Computed values

We ran r²SCAN+D3(BJ) on alpha-GaTe and found that its length of lattice vector a is 17.57 Å, its b is 4.088 Å, its unit cell dimension c is 10.53 Å, its theoretical density is 5.387 g/cm³, its average distance from each atom to its closest neighbor is 2.540 Å and its lattice angle β of the conventional cell is 105.2 deg. When it is measured, a = 17.404, b = 4.077, c = 10.456 Å (on the paper's own axes) and the density is 5.44 g/cm³ (monoclinic).
When pyrite-type IrO2 is calculated with DFT (PBEsol), the length of lattice vector a is 4.859 Å, the theoretical density is 12.99 g/cm³, the average distance from each atom to its closest neighbor is 1.988 Å and the min. internuclear distance is 1.988 Å. Experiment gives IrO2 (P42/mnm) a density of 11.7 g/cm³.
We ran r2SCAN meta-GGA on beta-Si3N4 and found that its length of lattice vector a is 7.604 Å, its unit cell dimension c is 2.905 Å, its theoretical density is 3.202 g/cm³, its average distance from each atom to its closest neighbor is 1.731 Å and its min. internuclear distance is 1.729 Å. Experimentally, it has a = 7.586, c = 2.902 Å (β) and a density of 3170 kg/m³ (β).
When a silver substitutional on cadmium (next to 3 Se and 1 Te) in Cd3Hg3Se2Te4 (P3m1) (1/9 substitution) is calculated with DFT (PBEsol), the length of lattice vector a is 4.483 Å, the unit cell dimension c is 22.07 Å, the average distance from the dopant site to its 4 nearest neighbors is 2.677 Å and the change in cell volume per atom is -0.856 %.
We ran DFT (PBEsol) on Co substituting for Si (next to 3 Si and 1 Sn) in SnSi3 (R3m) (1 in 21) and found that its length of lattice vector a is 4.006 Å, its unit cell dimension c is 19.68 Å, its average distance from the dopant site to its 4 nearest neighbors is 2.282 Å and its change in cell volume per atom is -2.231 %.
We ran DFT (PBEsol) on cobalt at a substitutional site in face-centered cubic Ir (1/27 substitution) and found that its length of lattice vector a is 3.822 Å, its average distance from the dopant site to its 12 nearest neighbors is 2.686 Å and its change in cell volume per atom is -0.876 %.
We ran r2SCAN meta-GGA on Ge substituting for In (site 3 of 3) in In3AlO6 (R3) (8.33% Ge) and found that its length of lattice vector a is 5.322 Å, its unit cell dimension c is 14.01 Å, its average distance from the dopant site to its 6 nearest neighbors is 1.968 Å and its change in cell volume per atom is -0.936 %.
We ran DFT (PBEsol) on L12-ordered Au3Cu and found that its length of lattice vector a is 3.973 Å, its theoretical density is 17.33 g/cm³, its average distance from each atom to its closest neighbor is 2.809 Å and its min. internuclear distance is 2.809 Å. Experimentally, it has a = 3.985 Å (cP4).
We ran DFT (PBEsol) on a gallium substitutional on germanium (site 3 of 12) in Ge6Si (Cm) (doped with 8.33% gallium) and found that its length of lattice vector a is 13.30 Å, its b is 3.992 Å, its unit cell dimension c is 11.98 Å, its average distance from the dopant site to its 4 nearest neighbors is 2.446 Å and its change in cell volume per atom is 0.428 %.
We ran DFT (PBEsol) on K2TaNbO6 (Pm) and found that its length of lattice vector a is 3.982 Å, its b is 7.964 Å and its unit cell dimension c is 4.016 Å.
When C substituting for N (site 2 of 4) in GeSi2N4 (Cc) (6.25% C) is calculated with DFT (PBE), the length of lattice vector a is 6.597 Å, the b is 9.480 Å, the unit cell dimension c is 5.686 Å, the average distance from the dopant site to its 3 nearest neighbors is 1.859 Å and the change in cell volume per atom is 1.129 %.
When clinoenstatite-type MgGeO3 is calculated with DFT (PBE), the length of lattice vector a is 9.736 Å, the b is 9.071 Å, the unit cell dimension c is 5.234 Å and the lattice angle β of the conventional cell is 101.2 deg. In experiments on MgGeO3 (C2/c), a = 9.604, b = 8.937, c = 5.16 Å (298 K, X-ray powder diffraction, on the paper's own axes).
We ran r2SCAN meta-GGA on Pb2ZrTaO6 (P4/mmm) and found that its length of lattice vector a is 5.821 Å and its unit cell dimension c is 4.108 Å.
When P substituting for C (next to 1 Si and 3 Ta) in TaSiC2 (P3m1) (1 in 16) is calculated with DFT (PBEsol), the length of lattice vector a is 3.221 Å, the unit cell dimension c is 11.13 Å, the average distance from the dopant site to its 4 nearest neighbors is 2.320 Å and the change in cell volume per atom is 2.760 %.
We ran DFT (PBE) on LaRu2Si2 (I4/mmm) and found that its length of lattice vector a is 4.243 Å, its unit cell dimension c is 9.998 Å, its theoretical density is 7.330 g/cm³, its average distance from each atom to its closest neighbor is 2.573 Å and its min. internuclear distance is 2.397 Å. As measured, it has a = 4.22, c = 9.951 Å (diffraction).
We ran DFT (PBEsol) on ZrTiN2 (R-3m) and found that its length of lattice vector a is 3.106 Å and its unit cell dimension c is 15.15 Å.
When an indium substitutional on mercury in stannite Cu2HgGeS4 (+1.5% biaxial strain in the (001) plane, 1/4 doping) is calculated with DFT (PBEsol), the length of lattice vector a is 5.539 Å, the unit cell dimension c is 10.29 Å, the average distance from the dopant site to its 4 nearest neighbors is 2.536 Å and the change in cell volume per atom is 0.438 %.
We ran DFT (PBEsol) on Ga4AlAs5 (R3m) and found that its length of lattice vector a is 4.005 Å and its unit cell dimension c is 49.02 Å.
When Bi substituting for Sb in antiperovskite Sr3NSb (Pm-3m) (1 in 7) is calculated with DFT (PBE), the length of lattice vector a is 5.221 Å, the average distance from the dopant site to its 12 nearest neighbors is 3.705 Å and the change in cell volume per atom is 0.341 %.
When Ta substituting for Nb (next to 1 C and 5 N) in Nb3CN2 (I4/mmm) (6.67% Ta) is calculated with DFT (PBEsol) (remark: doubtful: the cells may differ in a second way, such as a distortion that only some of them made, so their differences needn't come from the stated change), the length of lattice vector a is 3.120 Å, the unit cell dimension c is 13.18 Å, the average distance from the dopant site to its 6 nearest neighbors is 2.151 Å and the change in cell volume per atom is 0.158 %.
When InGaS2 (R3m) is calculated with PBE+D3(BJ), the length of lattice vector a is 3.726 Å, the unit cell dimension c is 23.65 Å, the theoretical density is 4.358 g/cm³, the average distance from each atom to its closest neighbor is 2.442 Å and the average spacing between adjacent layers is 7.883 Å.
We ran DFT (PBEsol) on Sn3C2Ge (P3m1) and found that its length of lattice vector a is 3.753 Å, its unit cell dimension c is 9.626 Å, its theoretical density is 6.403 g/cm³, its average distance from each atom to its closest neighbor is 2.261 Å and its min. internuclear distance is 2.189 Å.
We ran PBE+D3(BJ) on HfTiS2Se2 (Pm) and found that its length of lattice vector a is 5.853 Å, its b is 3.548 Å and its unit cell dimension c is 6.144 Å.
When a boron substitutional on carbon (next to 4 Si) in GeSi2C2Sn (P3m1) (1/8 substitution) is calculated with r2SCAN meta-GGA, the length of lattice vector a is 3.507 Å, the unit cell dimension c is 8.824 Å, the average distance from the dopant site to its 4 nearest neighbors is 2.075 Å and the change in cell volume per atom is 0.893 %.